When H1 K1 S1 (P2<sub>1</sub>/m, monoclinic) is calculated with rev-vdW-DF2, the cell volume per atom is 22.6 A^3/atom.
When Au1 Cu1 Sn2 (P-3m1, trigonal) is calculated with DFT-r2SCAN, the cell volume per atom is 20.7 A^3/atom.
When Fe1 Ir1 Y1 (Imma, orthorhombic) is calculated with DFT-r2SCAN, the cell volume per atom is 17.3 A^3/atom.
When BaBi (Cmmm) is calculated with r2SCAN+rVV10, the cell volume per atom is 37.9 A^3/atom.
When Bi2 K2 Sn1 (Ibam, orthorhombic) is calculated with r2SCAN+rVV10, the cell volume per atom is 41.4 A^3/atom.
We ran DFT-r2SCAN on Li2 Ni1 P2 (I-4m2, tetragonal) and found that its cell volume per atom is 13.4 A^3/atom.
We ran DFT-r2SCAN on Ba1 Br5 Cl1 Sr2 (Amm2, orthorhombic) and found that its cell volume per atom is 30.6 A^3/atom.
When H1 K1 (Fm-3m, cubic) is calculated with DFT-r2SCAN, the cell volume per atom is 22.7 A^3/atom. Measurements on it find a volume of 23.15 Å³/atom (diffraction).
We ran DFT-r2SCAN on B1 Co1 Ti1 (P-62m, hexagonal) and found that its cell volume per atom is 10.1 A^3/atom.
When Hf2 P1 S1 (P-6m2, hexagonal) is calculated with DFT-PBEsol, the cell volume per atom is 17.3 A^3/atom.
We ran DFT-r2SCAN on YMoB4 (Cmmm) and found that its cell volume per atom is 10.6 A^3/atom. When YMoB4 (Pbam) is measured, the volume is 10.51 Å³/atom (diffraction).
We ran DFT-PBEsol on Bi1 Pd2 Pr1 (Fm-3m, cubic) and found that its cell volume per atom is 21.2 A^3/atom.
When α′-Ca(BH<sub>4</sub>)<sub>2</sub> is calculated with DFT-r2SCAN, the cell volume per atom is 10.1 A^3/atom.
We ran r2SCAN+rVV10 on Rb2YInF6 (Fm-3m) and found that its cell volume per atom is 20.8 A^3/atom.
We ran r2SCAN+rVV10 on Ac1 La1 Te1 (I4/mmm, tetragonal) and found that its cell volume per atom is 34.1 A^3/atom.
We ran r2SCAN+rVV10 on LiSn2P2 (R-3m) and found that its cell volume per atom is 23.7 A^3/atom.